vdW-DF2 predicts that LiI (Fm-3m) has an isotropic shear modulus of 10.5 GPa, a Young's modulus of a randomly oriented polycrystal of 26.6 GPa, an isotropic Poisson ratio ν of 0.270, an elastic modulus C<sub>11</sub> of 28.0 GPa, an elastic modulus C<sub>12</sub> of 14.9 GPa and an elastic modulus C<sub>13</sub> of 14.9 GPa. Measurements on it find a shear modulus of 10.89 GPa (rock salt, single crystal, 295 K, Hill average of single-crystal constants, ultrasonic pulse), a Young's modulus of 27.45 GPa (NaCl structure, polycrystal, 298 K, Voigt-Reuss-Hill average of single-crystal constants, from single-crystal elastic constants), a Poisson's ratio of 0.264 (single crystal, 300 K), a C11 of 28.5 GPa (NaCl type, 298 K, adiabatic) and a C12 of 14 GPa (rock salt, single crystal). r2SCAN+D3 predicts that cubic caesium lead chloride (Pm-3m) has an isotropic shear modulus of 10.8 GPa, a Young's modulus of a randomly oriented polycrystal of 28.5 GPa, an isotropic Poisson ratio ν of 0.316, an elastic modulus C<sub>11</sub> of 60.7 GPa, an elastic modulus C<sub>12</sub> of 8.3 GPa and an elastic modulus C<sub>13</sub> of 8.3 GPa. As measured, it has a shear modulus of 5.67 GPa (cubic perovskite, 323 K, Hill average of single-crystal constants, pulse ultrasonic elastic constants) and a Poisson's ratio of 0.373 (cubic perovskite, 323 K, Hill average of single-crystal constants, pulse ultrasonic elastic constants). PBE+D3 predicts that Bi4Ge3O12 (I-43d) has an isotropic shear modulus of 42.4 GPa, a Young's modulus of a randomly oriented polycrystal of 101 GPa, an isotropic Poisson ratio ν of 0.195, an elastic modulus C<sub>11</sub> of 116 GPa, an elastic modulus C<sub>12</sub> of 25.1 GPa and an elastic modulus C<sub>13</sub> of 25.1 GPa. In experiments on it, the C11 is 115.8 GPa (single crystal, 298 K) and the C12 is 27 GPa (single crystal, 298 K). PBEsol gives CaZn2 (Imma) an isotropic shear modulus of 26.8 GPa, a Young's modulus of a randomly oriented polycrystal of 68.4 GPa, an isotropic Poisson ratio ν of 0.279, an elastic modulus C<sub>11</sub> of 117 GPa, an elastic modulus C<sub>12</sub> of 15.1 GPa and an elastic modulus C<sub>13</sub> of 36.7 GPa. LAK gives dolomite calcium magnesium dicarbonate (R-3) an isotropic shear modulus of 49.3 GPa, a Young's modulus of a randomly oriented polycrystal of 128 GPa, an isotropic Poisson ratio ν of 0.296, an elastic modulus C<sub>11</sub> of 220 GPa, an elastic modulus C<sub>12</sub> of 74.8 GPa and an elastic modulus C<sub>13</sub> of 66.5 GPa. Experimentally, it has a shear modulus of 45 GPa (dolomite, isotropic polycrystal average), a Young's modulus of 116.6 GPa (dolomite), a Poisson's ratio of 0.292 (trigonal, 298 K, Hill average of single-crystal stiffnesses, ultrasonic pulse), a C11 of 205 GPa (dolomite, 298 K), a C12 of 71 GPa (dolomite) and a C13 of 57.4 GPa (dolomite, 298 K). optB86b-vdW gives tetragonal diiron arsenide (P4/nmm) an isotropic shear modulus of 39.7 GPa, a Young's modulus of a randomly oriented polycrystal of 110 GPa, an isotropic Poisson ratio ν of 0.383, an elastic modulus C<sub>11</sub> of 204 GPa, an elastic modulus C<sub>12</sub> of 96.8 GPa and an elastic modulus C<sub>13</sub> of 137 GPa. AM05 predicts that zinc-blende boron monoarsenide has an isotropic shear modulus of 130 GPa, a Young's modulus of a randomly oriented polycrystal of 298 GPa, an isotropic Poisson ratio ν of 0.143, an elastic modulus C<sub>11</sub> of 278 GPa, an elastic modulus C<sub>12</sub> of 69.7 GPa and an elastic modulus C<sub>13</sub> of 69.7 GPa. Experimentally, it has a shear modulus of 128 GPa (zinc blende, single crystal, from measured elastic constants), a Young's modulus of 388 GPa (cubic, single crystal), a Poisson's ratio of 0.22 (cubic), a C11 of 285 GPa (cubic, single crystal, 298 K) and a C12 of 79.5 GPa (zinc blende, single crystal, from C11 and literature bulk modulus). PBE+D3 gives CTGS (calcium tantalum gallium silicate) an isotropic shear modulus of 36.4 GPa, a Young's modulus of a randomly oriented polycrystal of 98.1 GPa, an isotropic Poisson ratio ν of 0.345, an elastic modulus C<sub>11</sub> of 149 GPa, an elastic modulus C<sub>12</sub> of 73.3 GPa and an elastic modulus C<sub>13</sub> of 75.9 GPa. In experiments on it, the C11 is 152 GPa (langasite type, single crystal, 298 K, resonance-antiresonance), the C12 is 83.15 GPa (4.2 K, ultrasonic pulse-echo) and the C13 is 70.6 GPa (4.2 K, ultrasonic pulse-echo). rVV10 gives jadarite NaLiHSiB<sub>3</sub>O<sub>8</sub> an isotropic shear modulus of 36.3 GPa, a Young's modulus of a randomly oriented polycrystal of 90.8 GPa, an isotropic Poisson ratio ν of 0.249, an elastic modulus C<sub>11</sub> of 127 GPa, an elastic modulus C<sub>12</sub> of 32.6 GPa and an elastic modulus C<sub>13</sub> of 16.9 GPa. vdW-DF2 predicts that L12 NbRh<sub>3</sub> has an isotropic shear modulus of 116 GPa, a Young's modulus of a randomly oriented polycrystal of 291 GPa, an isotropic Poisson ratio ν of 0.260, an elastic modulus C<sub>11</sub> of 318 GPa, an elastic modulus C<sub>12</sub> of 144 GPa and an elastic modulus C<sub>13</sub> of 144 GPa. r2SCAN0 gives calcium metagermanate perovskite (Pnma) an isotropic shear modulus of 127 GPa, a Young's modulus of a randomly oriented polycrystal of 321 GPa, an isotropic Poisson ratio ν of 0.259, an elastic modulus C<sub>11</sub> of 383 GPa, an elastic modulus C<sub>12</sub> of 144 GPa and an elastic modulus C<sub>13</sub> of 122 GPa. Experiment gives CaGeO3 (Pnma) a shear modulus of 109.5 GPa (ultrasonic interferometry with synchrotron X-rays). PBE+D3 predicts that δ-tungsten monocarbide has an isotropic shear modulus of 295 GPa, a Young's modulus of a randomly oriented polycrystal of 711 GPa, an isotropic Poisson ratio ν of 0.206, an elastic modulus C<sub>11</sub> of 730 GPa, an elastic modulus C<sub>12</sub> of 242 GPa and an elastic modulus C<sub>13</sub> of 178 GPa. When WC (P-6m2) is measured, the shear modulus is 274 GPa (δ-WC, hexagonal), the Young's modulus is 720 GPa (298 K), the Poisson's ratio is 0.23 (α-WC), the C11 is 720 GPa (single crystal, ultrasonic pulse-echo), the C12 is 254 GPa (single crystal, ultrasonic pulse-echo) and the C13 is 267 GPa (single crystal). BLYP gives MgFe2O4 (Imma) an isotropic shear modulus of 70.5 GPa, a Young's modulus of a randomly oriented polycrystal of 183 GPa and an isotropic Poisson ratio ν of 0.295. In experiments on MgFe2O4 (alloy, Fd-3m), the shear modulus is 80.1 GPa (ultrasonics at 300 MPa). r2SCAN+rVV10 gives antifluorite dimagnesium germanide (Fm-3m) an isotropic shear modulus of 50.2 GPa, a Young's modulus of a randomly oriented polycrystal of 116 GPa, an isotropic Poisson ratio ν of 0.158, an elastic modulus C<sub>11</sub> of 126 GPa, an elastic modulus C<sub>12</sub> of 22.3 GPa and an elastic modulus C<sub>13</sub> of 22.3 GPa. Experiment gives Mg2Ge (Fm-3m) a shear modulus of 46.9 GPa (single crystal, isotropic average of measured single-crystal elastic constants), a C11 of 117.9 GPa and a C12 of 23 GPa. vdW-DF2 gives filled skutterudite LaRu<sub>4</sub>Sb<sub>12</sub> an isotropic shear modulus of 38.4 GPa, a Young's modulus of a randomly oriented polycrystal of 97.1 GPa, an isotropic Poisson ratio ν of 0.262, an elastic modulus C<sub>11</sub> of 138 GPa, an elastic modulus C<sub>12</sub> of 33.2 GPa and an elastic modulus C<sub>13</sub> of 33.2 GPa. Experimentally, LaRu4Sb12 (Im-3) has a C11 of 167.6 GPa (single crystal, 77 K, ultrasound). SCAN gives rhombohedral calcium subnitride (R-3m) an isotropic shear modulus of 16.2 GPa, a Young's modulus of a randomly oriented polycrystal of 42.4 GPa, an isotropic Poisson ratio ν of 0.307, an elastic modulus C<sub>11</sub> of 109 GPa, an elastic modulus C<sub>12</sub> of 29.7 GPa and an elastic modulus C<sub>13</sub> of 5.5 GPa. PBE+D3 predicts that bcc wolfram has an isotropic shear modulus of 161 GPa, a Young's modulus of a randomly oriented polycrystal of 414 GPa, an isotropic Poisson ratio ν of 0.285, an elastic modulus C<sub>11</sub> of 549 GPa, an elastic modulus C<sub>12</sub> of 208 GPa and an elastic modulus C<sub>13</sub> of 208 GPa. In experiments on it, the shear modulus is 160.6 GPa (bcc), the Young's modulus is 411 GPa (bcc), the Poisson's ratio is 0.28 (polycrystal, 295 K), the C11 is 522.4 GPa (single crystal, 300 K) and the C12 is 206 GPa (single crystal). HSE06+D3 gives rock-salt SrSe (Fm-3m) an isotropic shear modulus of 32.2 GPa, a Young's modulus of a randomly oriented polycrystal of 79.3 GPa, an isotropic Poisson ratio ν of 0.231, an elastic modulus C<sub>11</sub> of 121 GPa, an elastic modulus C<sub>12</sub> of 13.1 GPa and an elastic modulus C<sub>13</sub> of 13.1 GPa. r2SCAN+rVV10 predicts that zircon-type holmium(III) phosphate has an isotropic shear modulus of 71.4 GPa, a Young's modulus of a randomly oriented polycrystal of 187 GPa, an isotropic Poisson ratio ν of 0.312, an elastic modulus C<sub>11</sub> of 316 GPa, an elastic modulus C<sub>12</sub> of 34.7 GPa and an elastic modulus C<sub>13</sub> of 107 GPa. In the lab, it shows a Young's modulus of 170 GPa (polycrystal, 98% dense) and a Poisson's ratio of 0.299 (polycrystal, 98% dense). SCAN gives Ti5Si3 (P63/mcm) an isotropic shear modulus of 99.9 GPa, a Young's modulus of a randomly oriented polycrystal of 245 GPa, an isotropic Poisson ratio ν of 0.225, an elastic modulus C<sub>11</sub> of 299 GPa, an elastic modulus C<sub>12</sub> of 118 GPa and an elastic modulus C<sub>13</sub> of 56.7 GPa. As measured, it has a shear modulus of 96 GPa (single crystal, Hill average of elastic constants measured by resonance), a Young's modulus of 268 GPa (nanoindentation), a Poisson's ratio of 0.22 (hexagonal D88 (Mn5Si3 type), single crystal, derived from measured single-crystal elastic constants), a C11 of 285 GPa (hexagonal Ti5Si3, 298 K), a C12 of 106 GPa (single crystal, rectangular parallelepiped resonance) and a C13 of 53 GPa. BLYP gives A15 Mo3Si (Pm-3n) an isotropic shear modulus of 104 GPa, a Young's modulus of a randomly oriented polycrystal of 269 GPa, an isotropic Poisson ratio ν of 0.297, an elastic modulus C<sub>11</sub> of 398 GPa, an elastic modulus C<sub>12</sub> of 132 GPa and an elastic modulus C<sub>13</sub> of 132 GPa. Experimentally, it has a Young's modulus of 294.2 GPa (293 K) and a C11 of 505 GPa (single crystal, nanoindentation). vdW-DF-cx predicts that cubic PrFe<sub>4</sub>P<sub>12</sub> (Im-3) has an isotropic shear modulus of 124 GPa, a Young's modulus of a randomly oriented polycrystal of 298 GPa, an isotropic Poisson ratio ν of 0.204, an elastic modulus C<sub>11</sub> of 346 GPa, an elastic modulus C<sub>12</sub> of 78.2 GPa and an elastic modulus C<sub>13</sub> of 78.2 GPa. MS2 predicts that cubic plumbous fluoride (Fm-3m) has an isotropic shear modulus of 23.8 GPa, a Young's modulus of a randomly oriented polycrystal of 64.7 GPa, an isotropic Poisson ratio ν of 0.360, an elastic modulus C<sub>11</sub> of 113 GPa, an elastic modulus C<sub>12</sub> of 58.8 GPa and an elastic modulus C<sub>13</sub> of 58.8 GPa. Measurements on it find a shear modulus of 22.97 GPa (fluorite, 300 K, Hill average of single-crystal elastic constants, ultrasonic pulse), a Young's modulus of 60.6 GPa (β), a Poisson's ratio of 0.333 (fluorite, single crystal, 300 K, Hill average of single-crystal constants, ultrasonic pulse), a C11 of 88.8 GPa (cubic, single crystal, 300 K) and a C12 of 47.2 GPa (fluorite, single crystal). r²SCAN gives MnP-type chromium monoarsenide an isotropic shear modulus of 67.8 GPa, a Young's modulus of a randomly oriented polycrystal of 167 GPa, an isotropic Poisson ratio ν of 0.230, an elastic modulus C<sub>12</sub> of 69.0 GPa, an elastic modulus C<sub>13</sub> of 69.9 GPa and an elastic modulus C<sub>33</sub> of 149 GPa.